First-principles data

trigonal Mo4Sb6Te17 [P312] was studied in HSE06, where its calculated smallest valence-to-conduction band separation at the same k-point equals 1.06 eV.
Within HSE06, tetragonal CoMnSe2 [P-4m2] is found to have a calculated smallest valence-to-conduction band separation at the same k-point of 2.84 eV and a calculated SOC-corrected band gap of 2.50 eV.
Within HSE06, Tl2Pt3Sb2O12 [C2/m] is found to have a calculated smallest valence-to-conduction band separation at the same k-point of 1.44 eV.
Within HSE06, beta-lead monoxide [Pbcm] is found to have a calculated smallest valence-to-conduction band separation at the same k-point of 3.44 eV and a calculated SOC-corrected band gap of 2.94 eV. In the lab, it shows a band gap of 2.8 eV (massicot (β), approximate value). In the lab, PbO (P4/nmm) shows a smallest direct gap of 2.84 eV (300 K, optical absorption).
tetragonal LaMgBiO [P4/nmm] was studied in HSE06, where its calculated smallest valence-to-conduction band separation at the same k-point equals 1.24 eV, its mass density equals 6.84 g/cm³ and its energy above the lowest-energy combination of other phases equals 145 meV per atom.
Within HSE06, KBaBiTeO6 [R3] is found to have a calculated smallest valence-to-conduction band separation at the same k-point of 3.81 eV.
Within HSE06, tetragonal Be4SiC3 [P-4m2] is found to have a calculated smallest valence-to-conduction band separation at the same k-point of 1.30 eV.
Within r2SCAN, CaZnO2 [P3m1] is found to have a calculated smallest valence-to-conduction band separation at the same k-point of 2.57 eV.
rhombohedral MgCdHf2N4 [R3m] was studied in r2SCAN+rVV10, where its calculated smallest valence-to-conduction band separation at the same k-point equals 2.29 eV.
Within HSE06, Sb8Se9S3 [P-1] is found to have a calculated smallest valence-to-conduction band separation at the same k-point of 1.57 eV and a calculated SOC-corrected band gap of 1.42 eV.
CaSb2S4 [C2/m] was studied in HSE06, where its calculated smallest valence-to-conduction band separation at the same k-point equals 2.27 eV.
rhombohedral ordered Mg0.8Zn0.2S [R3m] was studied in HSE06, where its calculated smallest valence-to-conduction band separation at the same k-point equals 3.90 eV, its mass density equals 2.42 g/cm³ and its energy above the lowest-energy combination of other phases equals 23 meV per atom.
Within HSE06, orthorhombic Cs4TiSiAs4 [I222] is found to have a calculated smallest valence-to-conduction band separation at the same k-point of 1.38 eV.
tetragonal ordered CsGe0.5Si0.5 [I-4c2] was studied in HSE06, where its calculated smallest valence-to-conduction band separation at the same k-point equals 1.63 eV and its calculated SOC-corrected band gap equals 1.61 eV.
hexagonal Pb2Be4O7 [P63mc] was studied in HSE06, where its calculated smallest valence-to-conduction band separation at the same k-point equals 4.25 eV.
tetragonal PdPt4S5 [P42/m] was studied in HSE06, where its calculated smallest valence-to-conduction band separation at the same k-point equals 1.52 eV.
Within HSE06, orthorhombic ordered HgAs1.5P0.5 [P212121] is found to have a calculated smallest valence-to-conduction band separation at the same k-point of 0.85 eV.
Within rev-vdW-DF2, rhombohedral TlSbTe2 (thallium antimony ditelluride) [R-3m] is found to have a calculated smallest valence-to-conduction band separation at the same k-point of 0.08 eV.
monoclinic Ga4Ge3O12 [C2/m] was studied in HSE06, where its calculated smallest valence-to-conduction band separation at the same k-point equals 3.94 eV and its calculated SOC-corrected band gap equals 3.94 eV.
Within HSE06, Y4Al2O9 [P21/c] is found to have a calculated smallest valence-to-conduction band separation at the same k-point of 6.10 eV.
Within HSE06, monoclinic Ba3Al6Si2O16 [C2] is found to have a calculated smallest valence-to-conduction band separation at the same k-point of 6.10 eV and a calculated SOC-corrected band gap of 5.96 eV.
Within r2SCANh, orthorhombic ZnTa2O6 (zinc tantalate) [Imm2] is found to have a calculated smallest valence-to-conduction band separation at the same k-point of 4.33 eV and a mass density of 8.06 g/cm³. In the lab, ZnTa2O6 (Pbcn) shows a band gap of 4.36 eV.
Within r2SCAN, trigonal Al2TaN3 [P3m1] is found to have a calculated smallest valence-to-conduction band separation at the same k-point of 0.98 eV.
hexagonal MoTeSe [P63mc] was studied in HSE06, where its calculated smallest valence-to-conduction band separation at the same k-point equals 1.66 eV.
Within r2SCANh, GaSiAs [P41212] is found to have a calculated smallest valence-to-conduction band separation at the same k-point of 1.96 eV and a mass density of 4.26 g/cm³.
Within HSE06, orthorhombic AgCuB2Se4 [P2221] is found to have a calculated smallest valence-to-conduction band separation at the same k-point of 2.44 eV.
Within HSE06, tetragonal Sr2HfGeO6 [I4/m] is found to have a calculated smallest valence-to-conduction band separation at the same k-point of 6.45 eV.
trigonal SiSe2 (silicon(IV) selenide) [P-3m1] was studied in HSE06+D3, where its calculated smallest valence-to-conduction band separation at the same k-point equals 1.91 eV, its calculated SOC-corrected band gap equals 1.02 eV, its mass density equals 5.11 g/cm³ and its energy above the lowest-energy combination of other phases equals 53 meV per atom. In experiments on SiSe2 (phase not stated), the band gap is 2.4 eV and the density is 3.665 g/cm³.
orthorhombic Zr4O5N2 [Fmm2] was studied in HSE06, where its calculated smallest valence-to-conduction band separation at the same k-point equals 3.90 eV.
Within HSE06, hexagonal ScCrS3 [P6322] is found to have a calculated smallest valence-to-conduction band separation at the same k-point of 1.98 eV.
orthorhombic ordered W0.5Mo0.5S2 [Pmmn] was studied in HSE06, where its calculated smallest valence-to-conduction band separation at the same k-point equals 2.15 eV. When W0.5Mo0.5S2 (alloy, P63/mmc) is measured, the smallest direct gap is 1.86 eV (300 K, A exciton transition energy, exciton binding not added).
orthorhombic AgMg2ScS4 [Cmmm] was studied in HSE06, where its calculated smallest valence-to-conduction band separation at the same k-point equals 2.79 eV.